Computed values

Formula & Space group & System & Method & Remark & Result & measured \\
\hline
SrAl2S4 & I422 & - & GGA-PBEsol & without LO-TO splitting & highest zone-center phonon frequency 506 cm⁻¹ & - \\
GeO2 & Pna21 & -1% uniaxial strain along [100] & GGA-PBEsol & without LO-TO splitting & highest zone-center phonon frequency 912 cm⁻¹ & unstrained GeO2 (rutile-type, P42/mnm): highest zone-centre phonon 873 cm⁻¹ (300 K, micro-Raman spectroscopy) \\
KMg4SbBi2 & P4/mmm & +2.4% uniaxial strain along [001], other dimensions held & HSE & without LO-TO splitting & highest zone-center phonon frequency 267 cm⁻¹ & - \\
Si4C3Ge & Pmm2 & -1% biaxial strain in the (001) plane & HSE & - & lowest optical phonon at the zone centre (negative if imaginary) 140.9 cm⁻¹ & - \\
In₃Sc₄N₇ & R3m & - & r2SCAN+SOC & - & calculated band gap 1.18 eV & - \\
AlAsO4 & Fd-3m & - & mBJ & - & mean electron effective mass 0.43 electron masses & - \\
Ba2SrO3 & Cmcm & - & MACE-MPA-0 (machine-learned potential) & - & volume 20.3 Å³ per atom & - \\
Ga₃P₂As & P3m1 & +1.5% isotropic strain within the (0001) plane & GGA-PBEsol & - & energy relative to the unstrained cell 4.679 meV/atom; mean in-plane stress, positive in tension 2.601 GPa & - \\
Ga₆Si₅ & R-3c & constrained to the Al₆Si₅ lattice & HSE & - & lowest optical phonon at the zone centre (negative if imaginary) 52.51 cm⁻¹ & - \\
orthorhombic Sb2Se3 & Pnma & +1% uniaxial strain along [001] & B3PW91 & - & calculated smallest direct gap 2.027 eV & unstrained Sb2Se3 (orthorhombic, Pnma): smallest direct gap 1.17 eV (298 K) \\
SiC & P3m1 & - & HSE06+BSE & - & refractive index at 589 nm with excitons 2.707 & SiC (wurtzite, P63mc): refractive index 2.648 (at 589.5 nm) \\
TiSi₃C₄ & Pmm2 & +1% isotropic strain within the (001) plane & GGA-PBEsol & - & energy relative to the unstrained cell 2.192 meV/atom; mean in-plane stress, positive in tension 3.167 GPa & - \\
InZr₃N & Pmmm & - & PET-OMAD-S (machine-learned potential) & - & lowest optical phonon at the zone centre (negative if imaginary) 87.38 cm⁻¹ & - \\
ordered Hg₀.₄Zn₀.₆S & R3m & +1% axial strain in the [11-20] direction & HSE & - & volume 22.3 Å³ per atom & - \\
AgCNS & Pnnm & +0.75% biaxial strain in the (001) plane & HSE & - & volume 22.3 Å³ per atom & unstrained AgCNS (Pnnm): volume 20.16 Å³/atom (diffraction) \\
Ni₃Rh₂ & Immm & -0.5% isotropic strain within the (100) plane & r²SCAN & - & longest distance from Ni to its first shell of neighbours 2.616 Å; strain normal to the (100) plane 0.362 % & - \\
Sn₂ZnBeSb₃P & P1 & - & PET-OMat-S (machine-learned potential) & without LO-TO splitting & highest zone-center phonon frequency 515 cm⁻¹ & - \\
orthorhombic MgSiN₂ & - & - & r²SCAN & - & mean electronic relative permittivity 4.074; long-wavelength refractive index (mean over directions) 2.018 & - \\
Heusler HfCo2Sn & Fm-3m & - & HISS & - & density of states within about 0.2 eV of the Fermi level 0.326 states/eV per atom; spin polarisation near the Fermi level -52.17 %; largest spin moment on one atom 1.548 μB & - \\
GaCsC₂S₆ & R-3 & - & TASK & doubtful & mean electron effective mass 0.68 electron masses & - \\
InY₂N & P6₃/mmc & - & PET-OMat-S (machine-learned potential) & - & elastic constant C44 45.94 GPa; Poisson's ratio (Hill average) 0.240; longitudinal speed of sound in a polycrystal 4.985 km/s; transverse speed of sound in a polycrystal 2.915 km/s; elastic Debye temperature 347.7 K & - \\
AlKSe₂ & I-42d & - & r²SCAN & - & hole mass (harmonic mean over directions) 0.788 m_e; highest zone-centre vibration of the computed cell 378.7 cm⁻¹ & - \\
Ca₃NSb & P6₃/mmc & - & GGA-PBEsol & doubtful & static dielectric constant 26.3 & - \\
Zr₂HfSiC₄ & P3m1 & +1.5% isotropic strain within the (11-20) plane & LDA & - & calculated smallest direct gap 0.865 eV & - \\
Al₂NP & P3m1 & +0.5% isotropic strain within the (0001) plane & PET-OMAD-S (machine-learned potential) & - & energy relative to the unstrained cell 0.449 meV/atom; mean in-plane stress, positive in tension 0.956 GPa & - \\
Sn2S3Se & P-1 & +1.6% biaxial strain in the (100) plane, other dimensions held & r2SCAN+D3(BJ)-ATM & - & energy relative to the unstrained cell 5.885 meV/atom; mean in-plane stress, positive in tension 2.327 GPa & - \\
AlGaZnSO₃ & P1 & - & r²SCAN & - & formation energy -1.97 eV per atom & - \\
Cu₄LaBa & P6/mmm & - & SG4 & - & calculated band gap 0.00 eV & - \\
TaHf₂ZrN₄ & P2/m & - & SevenNet-0 (machine-learned potential) & - & volume 11.6 Å³ per atom & - \\
PtCl₃I & C2/m & +1.2% isotropic strain within the (001) plane & rVV10 & - & calculated smallest direct gap 0.403 eV & - \\
CuRb₂Sc₃O₆ & C2/m & - & r²SCAN & - & median energy of the optical transitions 7.969 eV & - \\
AgTlTe & P-6m2 & - & r²SCAN & - & lowest optical phonon at the zone centre (negative if imaginary) 28.39 cm⁻¹ & - \\